Computed values

formula, symmetry, theory, remark, result, experiment
antifluorite K₂Te, -, rVV10, -, lattice parameter a 8.144 Å, "a = 8.15 Å (fluorite, X-ray diffraction)"
frohbergite (FeTe₂), -, r2SCAN+D4, -, lattice parameter a 5.225 Å; unit-cell parameter b 6.222 Å; c lattice constant 3.864 Å, "a = 5.29, b = 6.27, c = 3.86 Å (on the paper's own axes)"
columbite NiNb₂O₆, -, revPBE+D3, D3 may have made this false, lattice parameter a 14.010 Å; unit-cell parameter b 5.705 Å; c lattice constant 5.024 Å, "a = 14.032, b = 5.687, c = 5.033 Å (diffraction, on the paper's own axes)"
SbAs, R3m, BLYP, it relaxed far from the starting structure, lattice parameter a 3.983 Å; c lattice constant 31.740 Å, "a = 4.066, c = 10.889 Å (single crystal, 295 K, single-crystal X-ray diffraction)"
rocksalt LaN, -, BLYP, -, lattice parameter a 5.377 Å, a = 5.28 Å (rock-salt)
Ba3P3O10Cl, Pca21, DFT-PBEsol, -, lattice parameter a 14.191 Å; unit-cell parameter b 5.551 Å; c lattice constant 14.162 Å, "a = 14.277, b = 5.597, c = 14.159 Å (293 K, diffraction, on the paper's own axes)"
Pb₃BiV₃O₁₂, Cc, r2SCANh, -, lattice parameter a 10.780 Å; unit-cell parameter b 15.239 Å; c lattice constant 9.327 Å; interaxial angle β 125.29 degrees, -
cadmium thiogallate (CdGa₂S₄), -, hybrid DFT (HSE06), -, lattice parameter a 5.611 Å; c lattice constant 10.282 Å, "a = 5.577, c = 10.08 Å (thiogallate)"
A-type Pr2O3, P-3m1, SCAN, -, lattice parameter a 3.879 Å; c lattice constant 6.060 Å, "a = 3.85, c = 6 Å (powder X-ray diffraction)"
AlB2-type NbB₂, P6/mmm, DFT-PBEsol, -, lattice parameter a 3.096 Å; c lattice constant 3.287 Å, "a = 3.089, c = 3.3 Å (ε, AlB2 type)"
Magnéli phase V₅O₉, -, RPBE, -, "lattice parameter a 5.559 Å; unit-cell parameter b 7.117 Å; c lattice constant 8.481 Å; unit-cell parameter α 69.31 degrees; interaxial angle β 75.27 degrees; unit cell angle ∠(a, b) 70.62 degrees", "a = 5.467, b = 7.007 Å (X-ray diffraction, on the paper's own axes)"
Cs₃Bi₂I₆Cl₃, P-3m1, r2SCAN-L, -, lattice parameter a 8.337 Å; c lattice constant 10.094 Å, "a = 8.244, c = 10.034 Å (trigonal layered <111> halide perovskite, 300 K, synchrotron powder XRD refinement)"
mullite-type BiMn₂O₅, -, AM05, -, lattice parameter a 7.460 Å; unit-cell parameter b 8.537 Å; c lattice constant 5.692 Å, "a = 7.54, b = 8.534, c = 5.766 Å (diffraction, on the paper's own axes)"
IrSi₃, P6₃mc, hybrid DFT (HSE06), -, lattice parameter a 4.727 Å; c lattice constant 6.338 Å, "a = 4.35, c = 6.63 Å (hexagonal)"
SmScO3, Pnma, r2SCANh, -, lattice parameter a 5.762 Å; unit-cell parameter b 7.953 Å; c lattice constant 5.506 Å, "a = 5.759, b = 7.963, c = 5.528 Å (orthorhombic perovskite, Pnma setting, powder X-ray diffraction, on the paper's own axes)"
β-PdH, -, BEEF-vdW, -, lattice parameter a 4.162 Å, "a = 4.1 Å (NaCl type, approximate value)"